{"formula": "MnCoSe2", "sg": "P-4m2", "case": "sheet, 1 layer", "xc": "rVV10", "remark": "doubtful", "calculated Eg [eV]": 0.00}
{"formula": "indium niobate", "sg": "C2", "xc": "HSE06", "calculated Eg [eV]": 4.43}
{"formula": "Mg6SSe5", "sg": "C2/m", "xc": "SCAN", "calculated Eg [eV]": 2.52}
{"formula": "Sr2AsCl", "sg": "R-3m", "xc": "HISS", "calculated Eg [eV]": 2.27}
{"formula": "Mn4CuS8", "sg": "F-43m", "case": "(001) surface, 9.2 Å film", "xc": "HSEsol", "remark": "not the ground state", "calculated Eg [eV]": 0.00}
{"formula": "W2SrO6", "sg": "C2/m", "case": "(010) surface plane, 17.6 Å thick", "xc": "HSE06", "calculated Eg [eV]": 2.60}
{"formula": "In2GaScO6", "sg": "P1", "xc": "HSE06", "calculated Eg [eV]": 3.64}
{"formula": "Au2Ca4Sr", "sg": "P2_1/m", "case": "(001) surface plane, 8.1 Å thick", "xc": "AM05", "calculated Eg [eV]": 0.00}
{"formula": "ordered In0.25Ga0.25Al0.5P", "sg": "I-42m", "case": "(100) surface plane, 5.6 Å thick", "xc": "HSE12", "calculated Eg [eV]": 1.97}
{"formula": "ordered ZnSiAs0.5P1.5", "sg": "C2", "xc": "HSE06", "calculated Eg [eV]": 1.95}
{"formula": "Al2Fe3", "sg": "Fdd2", "case": "(010) surface plane, 9.2 Å thick", "xc": "HSE06", "calculated Eg [eV]": 0.00}
{"formula": "MoSi2O6", "sg": "C2/c", "case": "(001) surface plane, 4.9 Å thick", "xc": "vdW-DF-cx", "calculated Eg [eV]": 0.00}
{"formula": "Cu2ZnGeTeSe3", "sg": "P1", "xc": "WC", "remark": "doubtful: the gap is so narrow that the bands may be crossed or inverted", "calculated Eg [eV]": 0.02}
{"formula": "AgCu5", "sg": "P4/mmm", "case": "(110) surface, 7.5 Å film", "xc": "PBEsol", "calculated Eg [eV]": 0.00}
{"formula": "Ni2RhIr", "sg": "I-4m2", "xc": "r²SCAN+rVV10", "calculated Eg [eV]": 0.00}
{"formula": "Ga3RuZr2", "sg": "P6_3/mmc", "case": "(10-10) surface plane, 4.5 Å thick", "xc": "r²SCAN", "calculated Eg [eV]": 0.00}
{"formula": "Sn3Si2CGe4", "sg": "C2", "xc": "ωB97X", "calculated Eg [eV]": 4.54}
{"formula": "CuPt2", "sg": "R-3m", "case": "(10-11) surface plane, 11.6 Å thick", "xc": "r²SCAN", "calculated Eg [eV]": 0.00}
{"formula": "ordered Ga0.4Al0.6N", "sg": "I4/mmm", "case": "(001) surface plane, 10.3 Å thick", "measured": "Ga0.4Al0.6N (alloy, wurtzite, P63mc): band gap = 4.72 eV (film, 295 K, optical transmission)", "xc": "WC", "calculated Eg [eV]": 2.57}
{"formula": "Au2Sc2Mg", "sg": "P4/mbm", "case": "(100) surface plane, 7.6 Å thick", "xc": "r²SCAN+D3(BJ)", "calculated Eg [eV]": 0.00}
{"formula": "ordered Hf2Ge0.5Si0.5", "sg": "P4/mcc", "case": "(101) surface plane, 6.1 Å thick", "xc": "HSE06", "calculated Eg [eV]": 0.00}
{"formula": "AgYS2", "sg": "P3m1", "xc": "PBEsol", "calculated Eg [eV]": 1.95}
{"formula": "CaSrGeO4", "sg": "Cmcm", "xc": "vdW-DF3-opt2", "calculated Eg [eV]": 2.97}
{"formula": "Ag3CuCs4O4", "sg": "Fmm2", "xc": "r²SCAN", "calculated Eg [eV]": 1.51}